First-principles data

Ca1 Ga2 Ni1 Pt1 (I-4m2) was studied in r²SCAN, where its calculated band gap equals 0.0 eV.

Within PET-OMat-S (machine-learned potential), Al1 Hf1 Si1 (P3_212) (remark: doubtful: the cell is unstable against strain in DFT) is found to have an elastic modulus C11 of 157.1 GPa, an elastic modulus C12 of 77.44 GPa, an elastic modulus C13 of 72.63 GPa, an elastic modulus C33 of 203.9 GPa and an elastic modulus C44 of -12.19 GPa.

Within DFT-LDA, Si1 Ti1 Zn2 (P4/mmm) (-2% (001) biaxial strain) is found to have an average volume per atom of 13 Å³ per atom.

Within r²SCAN, Au2 S1 (Pn-3m) (uniaxial strain ε = +1.6% along [111]) is found to have a calculated band gap of 2.4 eV.

Ru1 Ta2 (P4/mmm) was studied in PBEsol+DMFT, where its maximum dynamically screened moment of a d shell in the paramagnetic state equals 0.132 Bohr magnetons, its maximum equal-time d-shell moment equals 1.509 Bohr magnetons and its mass enhancement factor equals 1.087.

Ag1 Ga1 S1 Se1 (C2/m) (at the lattice parameters of InGaSSe) was studied in r²SCAN+rVV10, where its DOS within ~0.2 eV of E_F equals 0.471 states/eV per atom.

Ba3PtAu2Sb3 (R32) was studied in HSE, where its average volume per atom equals 31 Å³ per atom.

Ni6Au3ZnCu2 (C2/m) was studied in PET-OMat-S (machine-learned potential), where its average volume per atom equals 13 Å³ per atom.

rhombohedral Sb2Te3 (R-3m) was studied in r²SCAN+D3(BJ), where its average volume per atom equals 33 Å³ per atom. When it is measured, the volume is 31.97 Å³/atom (302 K, diffraction).

Cu2 In4 Ni1 (I4/mmm) was studied in r²SCAN, where its DOS within ~0.2 eV of E_F equals 0.271 states/eV per atom.

Within HSE, Ge1 Mo3 Pt1 Si3 (P4mm) (at the lattice parameters of Ru3PtGeSi3) is found to have a calculated band gap of 0.0 eV.

γ-Nb4N3 (I4/mmm) was studied in r²SCAN, where its ΔE_f equals -1.1 eV atom⁻¹.